First-principles data

Experiment gives unstrained BP (F-43m) a volume of 11.77 Å³/atom (diffraction). We ran PBEsol on c-boron monophosphide (+1% uniaxial strain along [111]) and found that its average volume per atom is 11.6 Å³ per atom.
When MoN2V (P-6m2) is calculated with PBEsol, the average volume per atom is 9.1 Å³ per atom.
When tantalum diarsenide (I4/mmm) is calculated with MACE-MPA-0 (machine-learned potential), the average volume per atom is 17.0 Å³ per atom.
When Ta (Im-3m) is measured, the volume is 18.01 Å³/atom (diffraction). We ran PBE on elemental tantalum (Im-3m) and found that its average volume per atom is 18.3 Å³ per atom.